Task: estimate the HSE06 result for indium monosulfide (space group Pnnm, orthorhombic) ([001] axis strained by +1.5%, remaining dimensions unchanged) (remark: doubtful: a control may not isolate what it is meant to, or may not be quite as described).
Answer: CBM effective mass 0.60 mₑ
Measurements on unstrained InS (orthorhombic, Pnnm) find an electron mass of 0.4 m_e.

Q: What does PBEsol give for OsMo2Te4 (space group P-1, triclinic) (remark: doubtful: the gap is so narrow that the bands may be inverted)?
A: The CBM effective mass is 0.64 mₑ.

Task: estimate the r2SCAN+D3(BJ) result for orthorhombic bismuth sulfide ([001] axis strained uniaxially by -2%).
Answer: CBM effective mass 0.51 mₑ
Experimentally, Bi2S3 (Pnma) has an electron mass of 0.76 m_e (polycrystal, 3.4e+19 carriers per cm³, 295 K).

Q: What does vdW-DF-cx give for TlKI2 (space group R-3m, rhombohedral) (at p = 6 GPa) (remark: doubtful: it relaxed to a cell whose proportions differ from the given one's by over 8%)?
A: The CBM effective mass is 0.77 mₑ.

Task: estimate the HSE06+D3(BJ) result for C12H6Te6 (space group C2/c, monoclinic).
Answer: CBM effective mass 1.46 mₑ

Q: What does HSE06+D3 give for tetragonal CHN (space group I4mm, tetragonal) (at p = 1 GPa) (remark: doubtful: two programs disagree under rVV10)?
A: The CBM effective mass is 0.93 mₑ.

Task: estimate the r2SCAN+D3(BJ) result for sodium hydrosulfide (space group Cmme, orthorhombic).
Answer: CBM effective mass 0.58 mₑ

Q: What does PBEsol+D3(BJ) give for ZnCsP (space group P-6m2, hexagonal)?
A: The CBM effective mass is 0.34 mₑ.

Q: What does PBEsol give for BaSrZrTiO6 (space group F-43m) (+1.5% uniaxial strain along [001])?
A: The CBM effective mass is 0.59 mₑ.

Q: What does r2SCAN give for In2Ge2O5 (space group P-3m1)?
A: The CBM effective mass is 0.21 mₑ.

Task: estimate the r2SCAN result for CsLi2Cl3 (space group P-4m2) (on the lattice of CsLi2Br3).
Answer: CBM effective mass 0.45 mₑ

Q: What does r2SCAN+D4 give for demicheleite-(Br) (BiSBr) (space group Pnma)?
A: The CBM effective mass is 0.43 mₑ.

Q: What does LDA give for TiCdRb2O4 (space group I-4, tetragonal)?
A: The CBM effective mass is 0.61 mₑ.

Q: What does rVV10 give for C5FeO5 (space group C2/c, monoclinic) (at p = 2 GPa)?
A: The CBM effective mass is 4.40 mₑ.

Q: What does r2SCAN+D3(BJ)-ATM give for C6H16B2Cl4N2 (space group P-1) (+4.5% biaxial strain in the (001) plane)?
A: The CBM effective mass is 1.16 mₑ.

Q: What does LDA give for In2TlCsCl4 (space group P2/m, monoclinic) (remark: doubtful)?
A: The CBM effective mass is 0.41 mₑ.

Q: What does PBEsol give for ordered Mg0.5Zn0.5MoN2 (space group P-3m1, trigonal) ([0001] axis strained uniaxially by -1.2%)?
A: The CBM effective mass is 0.75 mₑ.

Task: estimate the r2SCAN result for ordered GaAs0.125P0.375Sb0.5 (space group C2, monoclinic) (cell parameters taken from Al8AsP3Sb4).
Answer: CBM effective mass 0.06 mₑ

Task: estimate the HSE06 result for HfBi2BaO6 (space group R3, rhombohedral) (+0.75% shear deformation between [0001] and [1-100]) (remark: doubtful).
Answer: CBM effective mass 0.97 mₑ

Q: What does rVV10 give for dry ice (carbon dioxide)?
A: The CBM effective mass is 0.71 mₑ.

Task: estimate the r2SCAN+D3(BJ) result for C38H52N2Te2 (space group P-1, triclinic).
Answer: CBM effective mass 1.83 mₑ

Q: What does PBEsol give for Bi6O8Se (space group R-3, rhombohedral) (cell parameters taken from Bi6O8S)?
A: The CBM effective mass is 0.39 mₑ.

Q: What does r2SCAN give for ordered PbSnSe0.5Te1.5 (space group C2/m, monoclinic) (remark: doubtful)?
A: The CBM effective mass is 0.13 mₑ.

Q: What does PBEsol give for ordered Ca3Mo0.5W0.5O6 (space group R-3, rhombohedral) ([11-20] axis strained uniaxially by +2%) (remark: doubtful)?
A: The CBM effective mass is 4.72 mₑ.